Formula & Space group & Case & observed & Functional & Remark & Result \\
\hline
wurtzite CdTe & P63mc & started as Cmc21 & CdTe (cubic, F-43m): Debye temperature 160 K & DFT-r2SCAN & - & Θ$_D$ (elastic) 158.6 K \\
ordered HgS$_{0.75}$Se$_{0.25}$ & No. 6 & - & - & rVV10 & - & theoretical band gap 0.00 eV \\
CsCl-type ruthenium monosilicide & - & - & - & BLYP & doubtful & electronic DOS in a window of about ±0.2 eV centered on the Fermi energy 0.141 states/eV per atom \\
K$_2$TaSbO$_6$ & No. 123 & uniaxially strained by +3% along [110], zero transverse strain & - & DFT-PBEsol & - & theoretical direct band gap 0.926 eV \\
Mg$_2$Bi$_2$O$_7$ & No. 12 & - & - & LAK & doubtful & hole effective mass (harmonic mean over directions) 1.508 m_e \\
BaFe2F8 & I422 & - & - & PBE+U & - & formation enthalpy -2.92 eV atom⁻¹ \\
AlMoN$_2$ & No. 164 & P = 6 GPa & - & PBE+SOC & - & electronic DOS in a window of about ±0.2 eV centered on the Fermi energy 0.272 states/eV per atom; ⟨v$_F$⟩ 6.610 10⁵ m/s \\
RuNiCu & I4mm & - & - & DFT-PBEsol & - & crystallographic density D$_x$ 10.47 g/cm^3; mean distance to the closest neighbouring atom 2.512 Å; cell length a 2.552 Å; lattice parameter c 10.88 Å; mean bond length between the Ru site and its 12 nearest neighbours 2.569 Å \\
InGaS3 & C2/m & -0.5% biaxial strain in the (001) plane & - & PET-OMAD-S (machine-learned potential) & - & average volume per atom 21.3 Å^3/atom \\
ordered AlAs$_{0.25}$Sb$_{0.75}$ & No. 121 & (001)-plane biaxial strain: +1.2% & - & DFT-PBEsol & - & hole effective mass (harmonic mean over directions) 0.172 m_e; strain energy 2.019 meV atom⁻¹; avg. in-plane stress (+ = tension) 0.986 GPa \\
PbCl$_2$ (plumbous chloride) & No. 225 & uniaxial strain ε = +3% along [110] & PbCl2 (Pnma): band gap 4.86 eV (probably a direct gap, at an unstated temperature, from optical spectra, on microcrystals embedded in NaCl) & DFT-HSE06 & - & theoretical band gap 4.35 eV \\
Mo$_2$Si$_5$C$_7$ & No. 160 & (0001)-plane biaxial strain: +3% & - & DFT-PBEsol & - & cell length a 3.184 Å; lattice parameter c 54.80 Å; crystallographic density D$_x$ 4.311 g/cm^3; mean distance to the closest neighbouring atom 1.924 Å; smallest first-neighbour distance of silicon 1.888 Å; maximum distance from Si to its first-shell neighbors 1.935 Å \\
CaCu5-type YCu5 & P6/mmm & -1% biaxial strain in the (0001) plane & - & revTPSS & - & theoretical band gap 0.00 eV \\
Sc$_3$In$_2$Al$_3$N$_8$ & No. 8 & (010)-plane biaxial strain: +1.5% & - & SCAN & - & electron effective mass m* 1.41 m_e \\
Ba2ZrS4 & I4/mmm & -1% biaxial strain in the (001) plane & - & HSE06@PBE & - & theoretical band gap 1.64 eV \\
As2GaN3 & Pm & - & - & PET-MAD-S 1.6 (machine-learned potential) & - & incompressibility 48 GPa \\
Sc2GaAlN4 & Pmm2 & - & - & mBJ & - & hole effective mass (harmonic mean over directions) 0.575 m_e \\
Au$_2$AgIn$_2$ & No. 156 & (0001)-plane biaxial strain: +4.5% & - & r²SCAN+D3(BJ) & - & electronic DOS in a window of about ±0.2 eV centered on the Fermi energy 0.369 states/eV per atom \\
Cd$_2$ZnN$_2$ & No. 139 & - & - & DFT-PBEsol & - & incompressibility 111 GPa \\
HfSnS$_4$ & No. 115 & - & - & PET-MAD-S 1.6 (machine-learned potential) & - & formation enthalpy -0.91 eV atom⁻¹ \\
cubic lanthanum aluminium oxide & - & (001) plane strained biaxially by +2.25%, remaining dimensions unchanged & - & MACE-MPA-0+D3(BJ) (machine-learned potential) & without LO-TO splitting & highest phonon wavenumber at q = 0 (without LO–TO splitting) 637 cm⁻¹ \\
Ga2AlSb3 & Cm & - & - & DFT-PBE & - & crystallographic density D$_x$ 4.913 g/cm^3; mean distance to the closest neighbouring atom 2.688 Å; cell length a 7.607 Å; unit-cell edge length b 13.18 Å; lattice parameter c 7.607 Å; ∠(a, c) of the conventional cell 109.4 ° \\
HfZr$_2$VSe$_8$ & No. 160 & P = 4 GPa & - & DFT-PBEsol & - & net magnetization 0.14 Bohr magnetons per atom \\
CuGaAsCl & No. 24 & (100)-plane biaxial strain: -2.4% & - & AM05 & - & theoretical direct band gap 0.425 eV \\